Calculated properties

Pb2YF7 (P1) was studied in r2SCANh, where its calculated direct gap Eg^dir equals 5.87 eV, its density equals 7.24 g/cm^3 and its energy relative to competing phases equals 3 meV atom⁻¹. magnesium chromate (MgCrO4) (Cmcm) (element: Li) was studied in r2SCAN+U, where its avg. E_bind of interstitial Li equals 2.97 eV atom⁻¹, its mean lithium intercalation potential equals 2.97 V, its volume expansion upon Li insertion equals 2.0 %, its moles of Li atoms taken up per mole of host formula units equals 1 and its ΔE vs. competing phases (Li-filled host) equals 59 meV atom⁻¹. Within DFT (r2SCAN), lithium magnesium germanate (Li2MgGeO4) (C2221) is found to have a clamped-ion permittivity ε∞ computed with the r2SCAN functional of 2.72. Within hybrid DFT (HSE06), RaTiF6 (Fm-3m) is found to have a calculated energy gap of 7.31 eV. RbCoGe2O6 (C2/c) was studied in r2SCAN+rVV10, where its elastic shear modulus equals 44 GPa and its Young's modulus equals 114 GPa. Ra2PdTeO6 (Fm-3m) was studied in DFT (r2SCAN), where its net magnetization equals 0.00 Bohr magnetons per atom. Within r2SCAN+U, CeCrOsO6 (P312) is found to have a density of 7.17 g/cm^3 and an energy relative to competing phases of 36 meV atom⁻¹. Within DFT (r2SCAN), Cs2CoSiO4 (I-4) is found to have a density of 5.05 g/cm^3, an energy relative to competing phases of 29 meV atom⁻¹ and a cohesive energy (E_coh) of 4.90 eV atom⁻¹. CaNdMg4Sb4 (P-3m1) was studied in r2SCAN+rVV10 (remark: 4f levels left out), where its calculated energy gap equals 0.00 eV. NaTbO2 (C2) was studied in DFT (r2SCAN), where its density equals 6.55 g/cm^3. Be10B3C2 (I4/mmm) was studied in DFT (r2SCAN), where its net magnetization equals 0.00 Bohr magnetons per atom. Within hybrid DFT (HSE06), LiCaP7 (P213) is found to have a volume of 24.1 Å3/atom. Within r2SCAN+rVV10, BaYAgSe3 (Cmcm) is found to have a volume of 26.7 Å3/atom. When it is measured, the volume is 26.36 Å³/atom (diffraction). rubidium hexafluorobismuthate (RbBiF6) (Fm-3m) was studied in r2SCAN, harmonic, where its minimum optical phonon frequency at q = 0 (r2SCAN, imaginary given as negative) equals -4 cm⁻¹, its highest optical phonon frequency at the Gamma point calculated with r2SCAN without LO/TO splitting equals 564 cm⁻¹, its ω_min at cell-doubling q-points (r2SCAN, negative if imaginary) equals 3 cm⁻¹ and its highest phonon frequency calculated with r2SCAN equals 583 cm⁻¹. Within DFT (r2SCAN), CeSc4Al5 (R-3m) is found to have a density of 3.70 g/cm^3, an energy relative to competing phases of 39 meV atom⁻¹, a cohesive energy (E_coh) of 4.22 eV atom⁻¹ and a total DOS at the Fermi energy of 0.38 per eV per atom. Within r2SCAN+U, CuCo2O3 (R3m) is found to have a ΔEf of -1.01 eV atom⁻¹. Within DFT (r2SCAN), orthorhombic yttrium fluoride (Pnma) is found to have a density of 5.06 g/cm^3, an energy relative to competing phases of -1051 meV atom⁻¹ and a cohesive energy (E_coh) of 6.18 eV atom⁻¹. Experiment gives it a density of 5.07 g/cm³ and a cohesive energy of 6.14 eV per atom (heats of formation). Within hybrid DFT (HSE06), KLi2VS4 (I-42m) is found to have a calculated direct gap Eg^dir of 2.30 eV. Within the RPA on formation and cohesion (on PBEsol's orbitals), YB2C (Pbam) is found to have a ΔEf^RPA of -0.63 eV atom⁻¹ and a cohesive energy in the random-phase approximation of 6.13 eV atom⁻¹. Within r2SCAN+rVV10, LiTl2CoCl6 (Fm-3m) is found to have a bulk modulus B of 36 GPa. Cs2BaI4 (I-42d) was studied in hybrid DFT (HSE06), where its calculated energy gap equals 4.72 eV. Within DFT (r2SCAN), ordered Zr0.5Ti0.5Se (P-6m2) is found to have a calculated energy gap of 0.00 eV. Ni3SiSe (P21/m) (compare: mixture) was studied in DFT-LDA, where its calculated Eg (LDA) equals 0.00 eV. TeO3 (R-3c) (gap: HSE06, wavelength: 589, thickness: 500) was studied in r2SCAN with independent particles and HSE06's gap, where its spread of the absorption onset energy E_onset between polarisations equals 0.05 eV, its linear absorption coefficient at a wavelength of 589 nm equals 0.00 per μm, its theoretical maximum solar cell efficiency for a film 500 nm thick equals 2.1 %, its ε∞ (IPA) equals 4.28 and its Abbe number equals 18.9. Within r2SCAN+U+rVV10, WMoCl6 (R32) is found to have a volume of 24.4 Å3/atom. ZnAl2Sb2Te (Imm2) was studied in HSEsol, where its volume equals 28.5 Å3/atom. Within DFT (r2SCAN), P2-NaCoO2 (P63/mmc) is found to have a net magnetization of 0.00 Bohr magnetons per atom. Within DFT (r2SCAN), Zn2Al3Hf2N7 (R3m) is found to have a calculated energy gap of 2.46 eV. double perovskite Ba2EuSbO6 was studied in DFT (r2SCAN), where its ΔEf equals -2.74 eV atom⁻¹. MnBeSi (P4/nmm) was studied in DFT (r2SCAN), where its volume equals 11.2 Å3/atom. Ta3N4 (I-43d) was studied in DFT (r2SCAN), where its ΔEf equals -0.83 eV atom⁻¹. half-Heusler TbNiSb (F-43m) was studied in DFT (r2SCAN) (remark: 4f levels left out), where its calculated energy gap equals 0.43 eV.